r2SCAN meta-GGA gives the (10-10) face of ThNiIn in P-62m (ThNiIn-terminated, with In beneath) a work function of 3.70 eV.

r²SCAN with HSE06 band edges predicts that La on the Sr site (La_Sr) in Sr2YAg5S6 in C2/m (remark: further charges may be stable) has a unpaired electrons (charge +1) of 0.00 and a unpaired electrons (charge 0) of 1.

r2SCAN meta-GGA gives the (100) face of CaGa2O4 in Pna2_1 (terminated by O (out of 3 O), with 2 O (out of 3 O) and CaO beneath, from the bulk band edges) an electron affinity of 3.16 eV.

r2SCAN meta-GGA gives a neutral O vacancy (V_O) in ilmenite-type ZnGeO3 in R-3 (O-rich) a defect formation energy of 4.87 eV.

r²SCAN with HSE06 band edges predicts that B vacancy in PKU-5 (Al4B6O15) (site 9b at 0.18 0.04 0.31) has a unpaired electrons (charge +2) of 1, a unpaired electrons (charge +1) of 0.00, a unpaired electrons (charge 0) of 1, a unpaired electrons (charge -1) of 0.00, a unpaired electrons (charge -2) of 1 and a unpaired electrons (charge -3) of 0.00.

HSE06 hybrid DFT gives a pair made of Ge on the Si site and Mg on the Si site (Ge_Si–Mg_Si) in β-Si3N4 in P6_3/m (remark: Ge_Si–Mg_Si(-2) is lower with its parts further apart) a binding energy (positive if they attract) (Ge_Si(0) + Mg_Si(-2) → Ge_Si–Mg_Si(-2)) of -0.10 eV.

r²SCAN+rVV10 with HSE06 band edges gives P on the Se site (P_Se) in 2H-WSe2 a transition level above valence band (0/-1) of 0.09 eV and a transition level below conduction band (0/-1) of 1.41 eV.

r²SCAN with HSE06 band edges predicts that Mg on the Cu site (Mg_Cu) in CuGa2AsS2 in I-4m2 (in the growth that favours it most) has a formation energy with Fermi level in mid gap of 0.18 eV.

r2SCAN meta-GGA gives the (01-12) surface of Sc4RhPt2Zn in R-3m (ending in RhZn over 2 Sc and, on the other side, ending in 2 Sc over 2 Pt) a mean surface energy of 1.55 J/m² and a mean tensile surface stress averaged over directions of 1.7 N/m.

r²SCAN+U gives a configurationally random alloy of Ni0.75Mn0.25MoO4 in P2/c a mixing energy of 2.8 meV/atom, an interaction parameter of 0.090 eV per shared site, a net spin moment of 0.00 μB/atom, a density of 5.58 g/cm³ and a volume above Vegard's law of -0.2 %.

HSE06 hybrid DFT predicts that interstitial O (O_i) in MgZn3O4 in Pmn2_1 has a transition level above valence band (+1/0) of 0.59 eV, a transition level below conduction band (+1/0) of 2.61 eV, a transition level above valence band (0/-2) of 3.05 eV and a transition level below conduction band (0/-2) of 0.15 eV.

r2SCAN meta-GGA gives the (01-11) face of A-type Y2O3 (O-terminated, with Y beneath, from the bulk band edges) an ionization energy of 5.68 eV.

r²SCAN with HSE06 band edges gives Fe vacancy in alpha-FeP4 in P21/c (site 4e at 0.14 0.17 0.38, in the growth that favours it most) a formation energy with Fermi level at valence band top (charge -1) of 3.01 eV.

r2SCAN meta-GGA gives weberite-type La3NbO7 in Pnma a volume of 15.1 Å³/atom. Experimentally, it has a volume of 14.94 Å³/atom (diffraction).

r²SCAN with HSE06 band edges gives a vanadium vacancy (Vac_V) in α-Zn2V2O7 (in the growth that favours it most) (remark: further charges may be stable) a formation energy with Fermi level at valence band top (charge -5) of 20.57 eV.

r²SCAN+rVV10 predicts that Sr2Bi2Se5 in P-3m1 has an exfoliation energy of 18.1 meV/Å², an exfoliation energy of 32 meV/atom and a layer ionisation energy of 6.49 eV.

r2SCAN meta-GGA gives the (112) face of AgPtF6 in P-1 (F-terminated, with F and 4 F beneath) a work function of 8.32 eV.

r²SCAN with HSE06 band edges predicts that Y on Rb's site in RbYO2 in R-3m (in the growth that favours it most) (remark: further charges may be stable) has a formation energy with Fermi level at valence band top (charge +2) of -4.41 eV, a formation energy with Fermi level at valence band top (charge +1) of -0.17 eV and a formation energy with Fermi level at valence band top (charge 0) of 4.93 eV.

r2SCAN meta-GGA predicts that the (101) face of CsV2OS2 in P4/mmm (terminated by half a plane of VO, with S beneath) has a moment within spheres of topmost atoms (V) of 1.69 μB.

r2SCAN meta-GGA predicts that the (011) face of Ca2P2S6 in P2_1/c (CaS-terminated, with 4 S beneath, from the bulk band edges) has an electron affinity of 2.58 eV.

r2SCAN meta-GGA gives a pair made of Si on the Hf site and Y on the Hf site (Si_Hf–Y_Hf) in ferroelectric orthorhombic HfO2 a metastable transition level above valence band (-1/-2) of 4.40 eV and a metastable transition level above valence band (-2/-3) of 4.49 eV.

HSE06 hybrid DFT gives substitutional Co on the Nd site in α-neodymium metaborate (remark: 4f levels left out) a transition level above valence band (+1/0) of 0.39 eV, a transition level below conduction band (+1/0) of 6.99 eV, a transition level above valence band (0/-1) of 1.01 eV, a transition level below conduction band (0/-1) of 6.38 eV, a transition level above valence band (-1/-2) of 5.63 eV and a transition level below conduction band (-1/-2) of 1.75 eV.

r²SCAN+rVV10 with HSE06 band edges gives interstitial Na (Na_i) in Na3DyCl6 in P2_1/c (remark: further charges may be stable; 4f levels left out) a transition level above valence band (+1/0) of 5.49 eV and a transition level below conduction band (+1/0) of 1.27 eV.

r²SCAN+rVV10 predicts that the (100) face of Y2SnTe4 in C2/m (terminated by half a plane of Sn, with Te beneath) has a tensile surface stress averaged over directions of 0.2 N/m.